1. coesite (SiO$_2$) in C2/c, No. 15, (100) plane strained biaxially by -2%: non-SCC DFTB (tight binding) volume 11 Å³/atom; vs expt.: unstrained SiO2 (C2/c): volume = 11.38 Å³/atom (diffraction)
2. tetragonal CoPtNi$_2$Si$_4$ in I4mm, No. 107, (001) plane strained biaxially by +1.2%: hybrid DFT (HSE06) theoretical band gap 0.0 eV
3. triclinic Nb$_3$MoAl$_4$ in P-1, No. 2: DFT-LDA theoretical band gap 0.0 eV
4. Li2ZnSi in F-43m: CAM-B3LYP theoretical smallest direct gap 4.005 eV